First-principles data

When layered perovskite cesium antimony bromide is calculated with DFT-PBE, the cell parameter a is 8.141 Å, the c-axis length is 9.949 Å, the density is 3.959 g/cm3 and the average nearest-neighbour interatomic distance is 3.044 Å. Measurements on it find a = 7.896, c = 9.699 Å (trigonal layered halide perovskite, synchrotron powder XRD).
We ran Stillinger-Weber (force field) on ZnCdSe₂ (space group P6₃mc) (-3% biaxial strain in the (0001) plane) (remark: without LO-TO splitting) and found that its maximum zone-center phonon frequency (no LO-TO splitting) is 328 cm-1.
When PdTiSi₂ (space group Pmn2₁) is calculated with PET-MAD-S 1.6 (machine-learned potential) (remark: without LO-TO splitting), the maximum zone-center phonon frequency (no LO-TO splitting) is 377 cm-1.
We ran DFT-PBEsol on TaWN2 (space group P-6) (on the lattice of TaTiN2) and found that its electronic DOS in a window of about ±0.4 eV centered on the Fermi energy is 0.452 states/eV per atom.
When InScYN₃ (space group P3m1) is calculated with vdW-DF2, the G_Hill is 72.05 GPa, the Young's modulus (Voigt–Reuss–Hill average) is 184.9 GPa, the c11 is 280.0 GPa, the c12 is 88.05 GPa and the c13 is 63.24 GPa.
When TiZrGe₂ (space group Pmmn) is calculated with DFT-PBE, the electronic DOS in a window of about ±0.2 eV centered on the Fermi energy is 0.398 states/eV per atom.
When Sc2Se2Te (space group I-4m2) is calculated with SevenNet-0 (machine-learned potential) (remark: doubtful: the cell is unstable against strain in DFT), the c44 is 9.91 GPa, the Voigt-Reuss-Hill Poisson ratio ν_VRH is 0.373, the polycrystalline P-wave velocity is 4.100 km/s, the vt (polycrystal) is 1.844 km/s and the Debye temperature derived from elastic moduli is 201.1 K.
We ran AM05 on Cu₂CaS₂ (space group I4/mmm) and found that its E_form is -0.8 eV per atom.